First-principles data

CdClCs$_{2}$I$_{3}$ [Immm] | PET-OMat-S (machine-learned potential) | formation energy: -1.4 eV per atom
HfO$_{8}$TaV$_{2}$ [C2/m] | r²SCAN | formation energy: -3.1 eV per atom
Ti6PtAl2 [P-62m] | r²SCAN | formation energy: -0.5 eV per atom
LaNbO$_{6}$Sr$_{2}$ [C2/m] | HSE | formation energy: -3.2 eV per atom
AsAu$_{2}$Na [Cmcm] | r²SCAN | formation energy: -0.3 eV per atom
CdHg2ZnTe4 [P-4m2] | GGA-PBEsol | formation energy: -0.3 eV per atom
CsH$_{2}$I$_{4}$K [I422] | PET-MAD-S 1.6 (machine-learned potential) | formation energy: -1.0 eV per atom
Ag$_{2}$Co$_{4}$TiW [P$\bar{4}$m2] | TM (remark: doubtful: it includes the strain energy of another functional's geometry) | formation energy: 0.3 eV per atom
YPd6Sb [P4/mmm] | optB88-vdW (remark: doubtful: it includes the strain energy of another functional's geometry) | formation energy: -0.6 eV per atom
Sr4Mg5La [P4/mmm] | r²SCAN | formation energy: -0.1 eV per atom
AuO$_{2}$Sr [R$\bar{3}$m] | GGA-PBEsol | formation energy: -1.4 eV per atom
Co$_{2}$Ni$_{8}$Rh [C2/m] | r²SCAN (remark: doubtful: it includes the strain energy of another functional's geometry) | formation energy: 0.0 eV per atom
B$_{2}$Mn$_{5}$ [C2/c] | vdW-DF (remark: doubtful: it includes the strain energy of another functional's geometry) | formation energy: -0.2 eV per atom
As$_{2}$Au$_{2}$BaMg [P$\bar{3}$m1] | r²SCAN | formation energy: -0.7 eV per atom
Ag$_{3}$F$_{7}$Fe [Cmmm] | OFR2 (remark: doubtful: it includes the strain energy of another functional's geometry) | formation energy: -1.5 eV per atom
MgSe$_{3}$SnZn [P3m1] | r²SCAN | formation energy: -0.8 eV per atom
Pt3Sn [Fm-3m] | TM | formation energy: -0.3 eV per atom; vs experimental value: Pt3Sn (Pm-3m): formation enthalpy = -200 kJ/mol (give or take 0.022, at 298 K, by direct calorimetry)
IrS$_{2}$Ti$_{6}$ [P$\bar{6}$2m] | r²SCAN | formation energy: -0.9 eV per atom
Ge$_{3}$NiPt$_{2}$ [R3m] | optB86b-vdW (remark: doubtful: it includes the strain energy of another functional's geometry) | formation energy: -0.2 eV per atom
Ca4O2TeSe [Amm2] | GGA-PBEsol | formation energy: -2.3 eV per atom
As$_{2}$In$_{4}$NP [P3m1] | r²SCAN | formation energy: -0.1 eV per atom
Ge$_{3}$Pb$_{5}$ [Fmm2] | vdW-DF3-opt1 (remark: doubtful: it includes the strain energy of another functional's geometry) | formation energy: 0.3 eV per atom
Cu2NiAl2B2 [Cmmm] | SevenNet-l3i5 (machine-learned potential) | formation energy: -0.1 eV per atom
NbPt7 [Fm-3m] | r²SCAN | formation energy: -0.3 eV per atom
CoPd$_{2}$Sc$_{4}$Zn [R$\bar{3}$m] | LDA (remark: doubtful: it includes the strain energy of another functional's geometry) | formation energy: -0.6 eV per atom
RbRhSe2 [R-3m] | r²SCAN | formation energy: -0.8 eV per atom
Ge$_{3}$Sn$_{4}$ [R3c] | AM05 (remark: doubtful: it includes the strain energy of another functional's geometry) | formation energy: 0.2 eV per atom
LaSb [P4/mmm] | rSCAN (remark: doubtful: it includes the strain energy of another functional's geometry) | formation energy: -1.2 eV per atom; vs experimental value: LaSb (Fm-3m): formation enthalpy = -261.1 kJ/mol, or -1.353 eV/atom (300 K, direct-reaction isoperibol calorimetry)
Cl$_{4}$Cu$_{5}$F [I4/mmm] | GGA-PBEsol | formation energy: -0.4 eV per atom
BiSeCl [P21/m] | SevenNet-0+D3(BJ) (machine-learned potential) (remark: doubtful: it relaxed to a cell whose proportions differ from the given one's by over 8%) | formation energy: -0.8 eV per atom
ludlamite (Fe$_{3}$H$_{8}$O$_{12}$P$_{2}$) | GGA-PBEsol | formation energy: -1.4 eV per atom
AuBiPb [F$\bar{4}$3m] | TM (remark: doubtful: it includes the strain energy of another functional's geometry) | formation energy: 0.0 eV per atom